Within HSE06, rock salt TbN is found to have an optical dielectric constant of 9.10, a RI of 3.02, a birefringence of 0.000, a reflectivity below the band gap of 0.252 and an α_el of 5.21 Å³ per formula unit. Within HSE06, Ca2GaIrO6 (C2/m) is found to have an optical dielectric constant of 5.65, a RI of 2.38, a birefringence of 0.054, a reflectivity below the band gap of 0.166 and an α_el of 16.3 Å³ per formula unit. Within HSE06, Rb2Hg2PdBr8 (C2/m) is found to have an optical dielectric constant of 3.77, a RI of 1.94, a birefringence of 0.242, a reflectivity below the band gap of 0.102 and an α_el of 46.3 Å³ per formula unit. Be2SnSiAs4 (I-4) was studied in HSE06, where its optical dielectric constant equals 10.2, its RI equals 3.19, its birefringence equals 0.051, its reflectivity below the band gap equals 0.273 and its α_el equals 29.6 Å³ per formula unit. Within r2SCAN+U and HSE06, Sr3Mn2O6 (I4/mmm) is found to have an optical dielectric constant of 4.39, a phonon contribution to the static permittivity of 11.6, a RI of 2.10, a birefringence of 0.106, a reflectivity below the band gap of 0.125 and an α_el of 18.8 Å³ per formula unit. Cu3TaTeSe2S (Cm) was studied in r2SCAN, where its optical dielectric constant equals 6.88, its phonon contribution to the static permittivity equals 0.28, its RI equals 2.62, its birefringence equals 0.070, its reflectivity below the band gap equals 0.201 and its α_el equals 29.3 Å³ per formula unit. CaSn2O5 (P-1) was studied in r2SCAN, where its optical dielectric constant equals 3.89, its phonon contribution to the static permittivity equals 10.6, its RI equals 1.97, its birefringence equals 0.053, its reflectivity below the band gap equals 0.107 and its α_el equals 12.3 Å³ per formula unit. Mg2NF (I41/amd) was studied in HSE06, where its optical dielectric constant equals 3.34, its RI equals 1.83, its birefringence equals 0.050, its reflectivity below the band gap equals 0.086 and its α_el equals 4.58 Å³ per formula unit. La6MnSn2S14 (P3) was studied in r2SCAN and PBEsol+U, where its optical dielectric constant equals 7.50, its phonon contribution to the static permittivity equals 12.0, its RI equals 2.74, its birefringence equals 0.020, its reflectivity below the band gap equals 0.216 and its α_el equals 91.9 Å³ per formula unit. OsSbTe (P21/c) was studied in r2SCAN, where its optical dielectric constant equals 17.5, its phonon contribution to the static permittivity equals 8.94, its RI equals 4.19, its birefringence equals 0.273, its reflectivity below the band gap equals 0.377 and its α_el equals 13.6 Å³ per formula unit. Within r2SCAN+U and HSE06, Mn3CrO6 (R-3) is found to have an optical dielectric constant of 6.08, a phonon contribution to the static permittivity of 14.2, a RI of 2.47, a birefringence of 0.054, a reflectivity below the band gap of 0.179 and an α_el of 15.4 Å³ per formula unit. Within HSE06, Cs2MgCl4 (Pnma) is found to have an optical dielectric constant of 2.45, a RI of 1.56, a birefringence of 0.016, a reflectivity below the band gap of 0.048 and an α_el of 18.1 Å³ per formula unit. MgMnF6 (R-3) was studied in r2SCAN+U and HSE06, where its optical dielectric constant equals 2.38, its phonon contribution to the static permittivity equals 2.87, its RI equals 1.54, its birefringence equals 0.008, its reflectivity below the band gap equals 0.046 and its α_el equals 7.06 Å³ per formula unit. Within HSE06, AgPdGaO4 (Imma) is found to have an optical dielectric constant of 7.04, a RI of 2.65, a birefringence of 0.426, a reflectivity below the band gap of 0.205 and an α_el of 13.3 Å³ per formula unit. CuZrNS (R-3m) was studied in HSE06, where its optical dielectric constant equals 8.45, its RI equals 2.91, its birefringence equals 0.139, its reflectivity below the band gap equals 0.238 and its α_el equals 9.70 Å³ per formula unit. Within HSE06, MoSe2 (P-6m2) is found to have an optical dielectric constant of 11.9, a RI of 3.46, a birefringence of 1.533, a reflectivity below the band gap of 0.304 and an α_el of 12.0 Å³ per formula unit. Experiment gives MoSe2 (2H, P63/mmc) an electronic permittivity of 17.1 (in the basal plane, infrared reflectivity). Experiment gives MoSe2 (P63/mmc) a refractive index of 4.22. Experiment gives MoSe2 (layered, uniaxial, P63/mmc) a size of the birefringence of 1.44 (at 1550 nm, optically negative, spectroscopic ellipsometry).